First-principles data

When Fe3IrNi2B6 [Amm2] is calculated with PBE, the volume per atom is 8.4 Å³ per atom.
When NiRu3Si8 [No. 166] is calculated with PET-OMat-S (machine-learned potential), the volume per atom is 14.8 Å³ per atom.
We ran PBE on BaCCd2Te [No. 156] and found that its volume per atom is 26.5 Å³ per atom.
When BrI2Rb3 [No. 164] is calculated with MACE-MPA-0 (machine-learned potential), the volume per atom is 48.5 Å³ per atom.
We ran PBE on CuGaS2 [No. 31] and found that its volume per atom is 19.4 Å³ per atom. In the lab, CuGaS2 (I-42d) shows a volume of 18.75 Å³/atom (diffraction).
When Mn2NbO7V [No. 46] is calculated with PBE+U, the volume per atom is 12.1 Å³ per atom.
We ran MACE-MPA-0 (machine-learned potential) on Cd4SSe5Zn2 [No. 156] (biaxial ε_∥ = -0.5%, (0001) plane) and found that its volume per atom is 27.1 Å³ per atom.
When Al2CoPt [No. 10] is calculated with PBEsol, the volume per atom is 12.8 Å³ per atom.
We ran PBEsol on O6Sr2TiZr [No. 25] and found that its volume per atom is 13.1 Å³ per atom.
When B6La [No. 221] (under an applied pressure of 8 GPa) is calculated with LDA, the volume per atom is 9.5 Å³ per atom. Measurements on B6La (Pm-3m) at ambient pressure find a volume of 10.26 Å³/atom (diffraction).
We ran PBE on HfO4Zr [No. 88] and found that its volume per atom is 11.4 Å³ per atom.
We ran PBE on HfZr3O8 [Amm2] and found that its volume per atom is 11.5 Å³ per atom.